DFT results

[PET-OMat-S (machine-learned potential)] orthorhombic Mn3Co4Ni5 in #25: average volume per atom = 11 A^3/atom
[PET-MAD-S 1.6 (machine-learned potential)] monoclinic SnGe6S2Se5 in #12: average volume per atom = 23 A^3/atom
[PET-MAD-S 1.6 (machine-learned potential)] orthorhombic NbV2Ge in #40: average volume per atom = 15 A^3/atom
[r²SCAN] monoclinic Ta3VMoC5 in #8: average volume per atom = 11 A^3/atom
[r²SCAN] trigonal Sc2TiAs3 in #164: average volume per atom = 19 A^3/atom
[rVV10] monoclinic AgH4C2N3O2 in #14: average volume per atom = 11 A^3/atom
[GGA-PBEsol] tetragonal CrPt12Zn3 in #123, -1.5% biaxial strain in the (001) plane: average volume per atom = 14 A^3/atom
[HSE] tetragonal ordered NiIr2Ga0.5Al0.5 in #123 (remark: doubtful): average volume per atom = 13 A^3/atom
[PET-OMat-S (machine-learned potential)] Ba2Mg4GaSn3 in P-4m2: average volume per atom = 29 A^3/atom
[PET-MAD-S 1.6 (machine-learned potential)] hexagonal WC in #187, +0.75% biaxial strain in the (11-20) plane: average volume per atom = 11 A^3/atom; vs experiment: unstrained WC (P-6m2): volume 10.32 Å³/atom (diffraction)
[SevenNet-0+D3(BJ) (machine-learned potential)] AlIn2Se3 in P1, +3.6% uniaxial strain along [010]: average volume per atom = 28 A^3/atom
[r²SCAN] cubic BaCaRuInO6 in #216 (remark: not the ground state): average volume per atom = 13 A^3/atom
[GGA-PBEsol] tetragonal CoPt3Fe12 in #123: average volume per atom = 12 A^3/atom
[HSE] Y4P3Bi in Pm-3m: average volume per atom = 25 A^3/atom
[MACE-MPA-0 (machine-learned potential)] Pb4O2TeSe in Amm2: average volume per atom = 27 A^3/atom
[r2SCAN+D3(BJ)] triclinic C14H14B2N2O12Pt in #2, at 1.5 GPa: average volume per atom = 9 A^3/atom; vs experiment: C14H14B2N2O12Pt (P-1) at ambient pressure: volume 10.03 Å³/atom (173 K, diffraction)
[r2SCAN+rVV10] monoclinic Sc4GeAsTe2 in #10: average volume per atom = 23 A^3/atom
[r²SCAN] rhombohedral Cr2GaN in #160, spins ferromagnetic (remark: doubtful): average volume per atom = 12 A^3/atom
[PBEsol+D3] tetragonal LaAuGa2Al4 in #123: average volume per atom = 19 A^3/atom
[SevenNet-0 (machine-learned potential)] anti-CdI2-type CW2: average volume per atom = 13 A^3/atom
[HISS] Sr4Cd3Ga in Pmm2: average volume per atom = 35 A^3/atom
[r2SCAN+D3(BJ)] cubic Ge3Cl8 in #219, at 4 GPa: average volume per atom = 24 A^3/atom
[GGA-PBEsol] monoclinic Cu2HfSSe2 in #12: average volume per atom = 19 A^3/atom
[GGA-PBEsol] hexagonal Zr3O in #182: average volume per atom = 17 A^3/atom; vs experiment: Zr3O (R-3c): volume 17.83 Å³/atom (diffraction)